Calculated properties

monoclinic KLuHf₂O₆ in #12; r2SCAN+rVV10; average volume per atom: 16 Å³ per atom
tetragonal RbMgAs in #129; r2SCAN+rVV10; average volume per atom: 28 Å³ per atom
monoclinic NiNbN₂ in #12; r2SCAN+rVV10; average volume per atom: 12 Å³ per atom
CoCrO4 in Cmcm; r2SCAN meta-GGA; average volume per atom: 12 Å³ per atom [lab value: volume = 11.92 Å³/atom (diffraction)]
monoclinic barium azide (Ba(N₃)₂) in #11; r2SCAN meta-GGA; average volume per atom: 16 Å³ per atom
tetragonal ZrNi₂Ge₂ in #139; r2SCAN meta-GGA; average volume per atom: 15 Å³ per atom
tetragonal Mn₅Fe₂Se₈ in #119; r2SCAN+rVV10; average volume per atom: 24 Å³ per atom
FeCoRh3Sn in I4/mmm; r2SCAN meta-GGA; average volume per atom: 14 Å³ per atom
orthorhombic CsAuO in #63; r2SCAN meta-GGA; average volume per atom: 31 Å³ per atom [lab value: CsAuO (I4/mmm): volume = 26.54 Å³/atom (diffraction)]
cubic PaIrSn in #216; r2SCAN+rVV10; average volume per atom: 24 Å³ per atom
hexagonal NaBaSb in #189; r2SCAN+rVV10; average volume per atom: 35 Å³ per atom
monoclinic Ba₂ZnH₆ in #5; r2SCAN meta-GGA; average volume per atom: 17 Å³ per atom